DFT results

| Formula | Symmetry | experimental value | Method | Calculated E_gap [eV] |
|---|---|---|---|---|
| TaVAu₆ | Cmmm | - | HSEsol | 0.00 |
| tetragonal yttrium niobate | - | YNbO4 (monoclinic fergusonite, C2/c): band gap 4.55 eV (powder, UV-vis diffuse reflectance) | hybrid DFT (HSE06) | 5.46 |